DFT results

trigonal hafnium tungstate in No. 164 | r2SCAN+D3(BJ) | a 5.874 Å | c 5.824 Å | crystallographic density Dx 6.433 g/cm3 | mean distance to the closest neighbouring atom 1.799 Å
tetragonal zinc germanium arsenide in No. 115 | PBEsol+D3 | volume per atom 21.9 Å^3/atom [experiment: ZnGeAs2 (I-42d): volume = 22.40 Å³/atom (diffraction)]
beta-cristobalite silica in No. 227 | HSE06@PBE | calculated E_gap 7.17 eV [experiment: SiO2 (amorphous, fused silica): band gap = 9.0 eV (298 K)]
AgBiTe2 in P4/mmm | HSE (remark: doubtful: it includes the strain energy of another functional's geometry) | ΔE relative to R3̄m 108.2 meV per atom
MgIr8 in I4/mmm | MACE-MPA-0 (machine-learned potential) | elastic stiffness c44 199.6 GPa | Poisson's ratio (Hill) 0.284 | isotropic aggregate VP 5.350 km/s | isotropic aggregate VS 2.938 km/s | Debye temperature ΘD from the average sound velocity 400.0 K
tetragonal YAu₂GaAl intermetallic in No. 129, (001)-plane biaxial strain: +1.6%, cell clamped out of plane | r²SCAN (remark: doubtful) | energy relative to the unstrained structure 6.965 meV per atom
Hf3Zr3PtSb2 in P-62m | MS-B86bl | calculated E_gap 0.00 eV
triclinic PPbF₇ in No. 2 | rVV10 | K0 37 GPa
Ba2YZrO6 in C2/m | r²SCAN | a 10.52 Å | b 6.070 Å | c 6.110 Å | crystallographic density Dx 5.751 g/cm3 | mean distance to the closest neighbouring atom 2.238 Å | lattice angle β of the conventional cell 125.4 deg
tetragonal LaMn₂Sn₂ intermetallic in No. 139 | PET-OMat-S (machine-learned potential) | volume per atom 23.5 Å^3/atom
monoclinic BaSrBi₄O₁₂ (barium strontium bismuth oxide) in No. 12, (001)-plane biaxial strain: +1.6%, cell clamped out of plane | GGA-PBEsol | electron band mass 0.40 m₀
Cd2InSbO6 in R3, +1.5% uniaxial strain along [0001] | HSE | volume per atom 12.7 Å^3/atom
Ag3Cu3Sn2 in R3m, at 6 GPa | r²SCAN | a 4.460 Å | c 21.90 Å | crystallographic density Dx 9.925 g/cm3 | mean distance to the closest neighbouring atom 2.680 Å | shortest center-to-vertex distance in the Ag coordination polyhedron 2.632 Å | first-shell Ag bond distance (max.) 3.276 Å
orthorhombic Ag₃Zn₆Ga₂BO₁₂ in No. 23, (010) plane strained biaxially by +2.25% | CHGNet 0.3.0 (machine-learned potential) | volume per atom 12.4 Å^3/atom
SiSSe in Ima2 | DSH+SOC | calculated E_gap 4.05 eV
cubic BaMgYTaO₆ in No. 216 | MACE-MPA-0 (machine-learned potential) (remark: without LO-TO splitting) | ω_max(Γ) 815 cm-1
trigonal TiW₂CrN₄ (titanium tungsten chromium nitride) in No. 156, (0001) plane strained biaxially by -2.4% | CHGNet 0.3.0 (machine-learned potential) | volume per atom 9.4 Å^3/atom
triclinic Al₅GaN₅As in No. 1, (001) plane strained biaxially by +2.4% | HSE | electron band mass 0.25 m₀
CrPSiO in Pmc21, spins parallel | AM05 | magnetization M 0.94 μB/atom
monoclinic Al₅BN₅P in No. 8 | r²SCAN | electron band mass 0.32 m₀
tetragonal CBrN in No. 107 | r2SCAN+D3(BJ) | calculated E_gap 5.33 eV
monoclinic Li₂BaGeS₃Se in No. 8 | PET-OMat-S (machine-learned potential) | volume per atom 23.9 Å^3/atom
LaPtSn2Si in I4mm, on the lattice of LaPtGe2Si | r2SCAN+SOC | DOS near EF (about ±0.2 eV) 0.262 states/eV per atom
rhombohedral CsReF₆ (cesium rhenium fluoride) in No. 166 | GGA-PBEsol | maximum site-projected spin moment 0.899 μB
tetragonal BaPbUCoO₆ in No. 129 | HSE (remark: doubtful: it includes the strain energy of another functional's geometry) | energy relative to the ordered F4̄3m structure -25.24 meV per atom
4H-Ge in P63/mmc, +4.5% shear strain between [0001] and [11-20] | GGA-PBEsol (remark: without LO-TO splitting) | ω_max(Γ) 287 cm-1 [experiment: unstrained Ge (diamond cubic, Fd-3m): highest zone-centre phonon = 300.5 cm⁻¹ (300 K, micro-Raman spectroscopy)]
CuBiTe3 in Cmc21 | r²SCAN | formation enthalpy -0.13 eV per atom
monoclinic Rh₃Co₄Ru intermetallic in No. 8 | HSE | DOS near EF (about ±0.2 eV) 0.455 states/eV per atom | spin polarization ratio near the Fermi energy -37.76 % | maximum site-projected spin moment 2.290 μB
Sc4CuAuAg6 in I4mm | r²SCAN | elastic stiffness c33 179.7 GPa | elastic stiffness c44 48.20 GPa | Poisson's ratio (Hill) 0.325 | isotropic aggregate VP 4.362 km/s | isotropic aggregate VS 2.221 km/s | Debye temperature ΘD from the average sound velocity 282.2 K
rhombohedral CsBiTe₂ (cesium bismuth telluride) in No. 160 | PET-MAD-S 1.6 (machine-learned potential) | volume per atom 41.4 Å^3/atom
MnAu8Cu2 in C2/m, +1.5% biaxial strain in the (100) plane | WC | magnetization M 0.38 μB/atom
orthorhombic WCrFe intermetallic in No. 74 | PET-OMat-S (machine-learned potential) | K0 240 GPa